Within vdW-DF-cx, NaMgZnBO3Br2 (space group R3) is found to have a volume of 21.5 Å³ per atom.
Within MACE-MPA-0 (machine-learned potential), MoAs2 (space group C2/m, no. 12) (under uniaxial strain of +4.5% in the [001] direction) is found to have a volume of 17.6 Å³ per atom. Experiment gives unstrained MoAs2 (C2) a volume of 16.77 Å³/atom (diffraction).
NaTl3Br4 (space group Cmmm, no. 65) was studied in r2SCAN, where its volume equals 34.8 Å³ per atom.
chalcopyrite CuGaSe2 was studied in PET-OMat-S (machine-learned potential), where its volume equals 22.6 Å³ per atom. In the lab, it shows a volume of 21.76 Å³/atom (293 K, diffraction).
Ca2Al3SnGe4 (space group Cm, no. 8) was studied in r2SCAN, where its volume equals 22.7 Å³ per atom.
La2CoSn (space group R3m, no. 160) was studied in HSE06, where its volume equals 27.2 Å³ per atom.
wakefieldite (YVO4) (under 6 GPa pressure) was studied in PBEsol, where its volume equals 12.6 Å³ per atom. In the lab, YVO4 (I41/amd) at ambient pressure shows a volume of 13.28 Å³/atom (diffraction).
CoPt2NiSi2 (space group R3m, no. 160) (+0.75% (0001) biaxial strain) was studied in r2SCAN+rVV10, where its volume equals 13.6 Å³ per atom.
Mg3La3Sc3CdIn2 (space group Imm2, no. 44) was studied in MACE-MPA-0 (machine-learned potential), where its volume equals 26.7 Å³ per atom.
Bi2Se3 (space group R-3c, no. 167) was studied in PET-OMat-S+D3(BJ) (machine-learned potential), where its volume equals 30.8 Å³ per atom. Experiment gives Bi2Se3 (R-3m) a volume of 28.38 Å³/atom (diffraction).
PtIr2Cu3 (space group P-6m2, no. 187) (+2.25% (0001) biaxial strain) was studied in rev-vdW-DF2, where its volume equals 13.9 Å³ per atom.
Within r2SCAN+D3(BJ), ordered Sb2STe1.5Se0.5 (space group Pm, no. 6) is found to have a volume of 29.0 Å³ per atom.
Y3NiAg2 (space group C2/m, no. 12) was studied in PBEsol, where its volume equals 21.5 Å³ per atom.
Within r2SCAN, InRhPdZn (space group F-43m, no. 216) is found to have a volume of 15.3 Å³ per atom.
Within r2SCAN, Ca3S2Se (space group P-3m1) (-2.4% biaxial strain in the (10-10) plane) is found to have a volume of 23.4 Å³ per atom.
BaMgAu2Al2 (space group P-3m1) was studied in HISS+SOC, where its volume equals 23.1 Å³ per atom.
Ca2IrGaN (space group P4/mmm, no. 123) was studied in rMS-RPBEl, where its volume equals 19.7 Å³ per atom.
Within PBEsol, Ir2CuZn (space group P4mm) is found to have a volume of 13.3 Å³ per atom.
ordered Al0.5Ga0.5P0.5As0.25Sb0.25 (space group Pmm2, no. 25) was studied in HISS, where its volume equals 22.7 Å³ per atom.
Co4Pd (space group Immm, no. 71) was studied in GAM, where its volume equals 12.2 Å³ per atom.
Within HSE06, TaNb2W3 (space group P4/mmm, no. 123) is found to have a volume of 16.7 Å³ per atom.
ordered Rb0.5Cs0.5Au2P (space group I-4m2, no. 119) was studied in rev-vdW-DF2, where its volume equals 33.1 Å³ per atom.
Cs4Ag2CuAuTe4 (space group Imm2) was studied in MS-B86bl, where its volume equals 37.8 Å³ per atom.
Al2In2N2PAs (space group Pmm2) was studied in HISS, where its volume equals 17.4 Å³ per atom.
Within PET-OMAD-S+D3(BJ) (machine-learned potential), CsMgAgTe2 (space group I-4m2, no. 119) is found to have a volume of 29.7 Å³ per atom.
BeMg4SSe4 (space group R3m, no. 160) was studied in PBEsol, where its volume equals 23.5 Å³ per atom.
Within HSE06+D3(BJ), ZrSn2S3Se3 (space group P3m1) is found to have a volume of 23.0 Å³ per atom.
K2NiF4-type Ca2SiO4 was studied in optB86b-vdW, where its volume equals 10.7 Å³ per atom. As measured, Ca2SiO4 (P21/c) has a volume of 12.33 Å³/atom (diffraction).
Within PET-OMAD-S (machine-learned potential), Ta2TiMoSi4 (space group Pmm2) is found to have a volume of 15.0 Å³ per atom.
LaYV2O8 (space group I-4m2) (at 6 GPa) was studied in MACE-MPA-0 (machine-learned potential), where its volume equals 14.1 Å³ per atom.
Within HSE06, CaAg2GeS4 (space group I222, no. 23) (under uniaxial strain of -0.75% in the [100] direction) is found to have a volume of 22.4 Å³ per atom.
Within MACE-MPA-0 (machine-learned potential), Ta4CN3 (space group Pm) is found to have a volume of 11.9 Å³ per atom.